Calculations on Sr$_{2}$CuO$_{3}$ (No. 71) with r2SCAN+U yield an atomic volume of 14.5 Å³/atom. When it is measured, the volume is 14.54 Å³/atom (diffraction).
Calculations on half-Heusler TiNiPb (temperature: 300) with r²SCAN yield a κ$_{ph}$ ∥ c (300 K, BTE, r2SCAN) of 18.76 W/m·K.
With r²SCAN, we obtain for KBa2SrTi2Ta2O12 (P63/mmc) an enthalpy of formation of -3.24 eV atom⁻¹.
Calculations on NbS$_{2}$ (No. 166) with r2SCAN, from the Fermi surface yield an average unscreened plasma frequency of 4.34 eV.